{"compound": "BiO(IO3)", "space_group": "Pca21", "method": "BEEF-vdW", "lattice constant a [Å]": 5.787, "lattice constant b [Å]": 11.345, "unit-cell parameter c [Å]": 5.852, "expt.": "a = 5.658, b = 11.039, c = 5.748 Å (296 K, diffraction, on the paper's own axes)"}
{"compound": "tetragonal Cs5P5Se12", "space_group": "#81", "method": "PBEsol", "lattice constant a [Å]": 13.874, "unit-cell parameter c [Å]": 7.468, "expt.": "a = 13.968, c = 7.546 Å (292 K, diffraction)"}
{"compound": "AgI", "space_group": "F-43m", "method": "r²SCANh", "lattice constant a [Å]": 6.589, "expt.": "a = 6.473 Å (sphalerite, 298 K)"}
{"compound": "sulvanite Cu3VS4", "space_group": "#215", "method": "PBE+D3", "lattice constant a [Å]": 5.311, "expt.": "a = 5.398 Å (cubic)"}
{"compound": "K2CuIn3Se6", "space_group": "C2/c", "method": "revPBE+D3", "remark": "it relaxed far from the starting structure", "lattice constant a [Å]": 11.426, "lattice constant b [Å]": 11.434, "unit-cell parameter c [Å]": 21.210, "lattice parameter β [deg]": 101.36}
{"compound": "cubic TiBr4", "method": "r²SCAN+rVV10", "lattice constant a [Å]": 11.079, "expt.": "a = 11.272 Å (cubic)"}
{"compound": "rutile SnO2", "method": "LAK", "lattice constant a [Å]": 4.798, "unit-cell parameter c [Å]": 3.229, "expt.": "a = 4.72, c = 3.18 Å (powder, room-temperature XRD)"}
{"compound": "yellow-phase CsSnI3", "method": "revPBE+D3", "lattice constant a [Å]": 10.481, "lattice constant b [Å]": 4.683, "unit-cell parameter c [Å]": 17.836, "expt.": "a = 10.35, b = 4.763, c = 17.684 Å (300 K, diffraction, on the paper's own axes)"}
{"compound": "wurtzite CdS", "method": "vdW-DF3-opt2", "lattice constant a [Å]": 4.152, "unit-cell parameter c [Å]": 6.767, "expt.": "a = 4.136, c = 6.714 Å (hexagonal, 300 K)"}
{"compound": "NaCl-type DyAs", "method": "optB86b-vdW", "lattice constant a [Å]": 5.769, "expt.": "a = 5.794 Å (NaCl type)"}
{"compound": "L12 LaPd3", "space_group": "Pm-3m", "method": "LAK", "lattice constant a [Å]": 4.323, "expt.": "a = 4.228 Å (diffraction)"}
{"compound": "tetragonal BaCuSeF", "space_group": "#129", "method": "HSEsol", "lattice constant a [Å]": 4.185, "unit-cell parameter c [Å]": 9.045, "expt.": "a = 4.239, c = 9.122 Å"}
{"compound": "inverse Heusler Fe2CoSi", "space_group": "F-43m", "method": "vdW-DF2", "lattice constant a [Å]": 5.716, "expt.": "a = 5.64 Å (polycrystal, 295 K, powder X-ray diffraction)"}
{"compound": "NdPt2", "space_group": "Fd-3m", "method": "r²SCAN+rVV10", "lattice constant a [Å]": 7.723, "expt.": "a = 7.694 Å (C15 Cu2Mg type)"}
{"compound": "B1 CaTe", "method": "r²SCAN-L", "lattice constant a [Å]": 6.357, "expt.": "a = 6.345 Å (rocksalt)"}
{"compound": "Nb3Ir", "space_group": "Pm-3n", "method": "r²SCAN+D3", "lattice constant a [Å]": 5.124, "expt.": "a = 5.136 Å (Cr3Si type (A15))"}
{"compound": "C15 ZrFe2", "space_group": "#227", "method": "PBE", "lattice constant a [Å]": 7.029, "expt.": "a = 7.064 Å (C15)"}
{"compound": "monoclinic CrF2", "space_group": "#14", "method": "RPBE", "lattice constant a [Å]": 3.997, "lattice constant b [Å]": 4.813, "unit-cell parameter c [Å]": 5.575, "lattice parameter β [deg]": 118.47, "expt.": "a = 3.505 Å (diffraction cell quoted from ICSD 31827, on the paper's own axes)"}
{"compound": "alpha-MoO3", "space_group": "Pnma", "method": "rev-vdW-DF2", "lattice constant a [Å]": 14.258, "lattice constant b [Å]": 3.698, "unit-cell parameter c [Å]": 3.908, "expt.": "a = 13.853, b = 3.696, c = 3.961 Å (293 K, diffraction, on the paper's own axes)"}
{"compound": "SrFe2As2", "space_group": "I4/mmm", "method": "optB88-vdW", "lattice constant a [Å]": 3.928, "unit-cell parameter c [Å]": 12.151, "expt.": "a = 3.92, c = 12.36 Å (tetragonal, 298 K)"}
{"compound": "rhombohedral Cr2(SO4)3", "space_group": "#148", "method": "revPBE+D3", "remark": "D3 may have made this false", "lattice constant a [Å]": 8.215, "unit-cell parameter c [Å]": 22.297, "expt.": "a = 8.132, c = 21.943 Å (hexagonal)"}
{"compound": "CsSbSe2", "space_group": "P21/c", "method": "PBE", "lattice constant a [Å]": 8.046, "lattice constant b [Å]": 10.271, "unit-cell parameter c [Å]": 7.584, "lattice parameter β [deg]": 102.52}
{"compound": "A15 Cr3Si", "method": "PBE", "lattice constant a [Å]": 4.513, "expt.": "a = 4.56 Å"}
{"compound": "tetragonal ScAu2", "space_group": "#139", "method": "vdW-DF-cx", "lattice constant a [Å]": 3.512, "unit-cell parameter c [Å]": 8.717, "expt.": "a = 3.508, c = 8.725 Å (MoSi2 type)"}